DFT results

* scheelite-type SrZnF4: r2SCAN+rVV10 E_f -3.4 eV/atom
* Rb2U2O7 (P2_1/c): DFT (r2SCAN) mean atomic volume 18 Å³ per atom; vs measured: volume 17.53 Å³/atom (diffraction)
* Be3Te2Se (Cmc2_1), temperature: 300, carriers: holes, doping: 19: DFT (r2SCAN) μ_h (AMSET, 300 K, second-best axis) 342 cm² V⁻¹ s⁻¹, relative contribution of polar optical phonons to hole scattering in the pure crystal at room temperature 76 %, polar optical phonon scattering rate of holes in the pure crystal at room temperature 8.2 per ps, hole mobility at p = 10¹⁹ cm⁻³ and 300 K (AMSET) 84 cm² V⁻¹ s⁻¹, electrical conductivity σ computed with AMSET for 10¹⁹ cm⁻³ hole doping at room temperature 135 S/cm, peak p-type ZT at room temperature with an assumed lattice thermal conductivity 0.21
* Cl|Si1Ge2Si1|NC at +0.5% strain with 10.5×10¹² holes per cm²: VASP (PBE, rigid bands) Stark-effect gap shift ΔE_g -22 meV, applied gate bias -1.47 V, capacitive effective thickness 1.66 nm
* NaCl-type LaSb, (100) slab: r2SCAN+rVV10 work function 3.9 eV
* ordered Mg0.8Zn0.2Cl2 (R-3m): r2SCAN+rVV10 E_f -2.1 eV/atom
* LuNi (Cmcm): DFT-PBE magnetic moment per atom 0.0 μB/atom
* Na3YBr6 (P21/c): r2SCAN+rVV10 E_f -1.9 eV/atom
* LiAlS2 (P3m1): DFT (r2SCAN) mean atomic volume 17 Å³ per atom
* YTaON2 (Cc): DFT (r2SCAN) shear modulus of elasticity 92 GPa, Young's modulus 236 GPa
* ScPS (Pnma): DFT (r2SCAN) magnetic moment per atom 0.0 μB/atom
* defect chalcopyrite CdAl2S4: DFT-PBEsol mean atomic volume 22 Å³ per atom; vs measured: volume 22.82 Å³/atom (diffraction)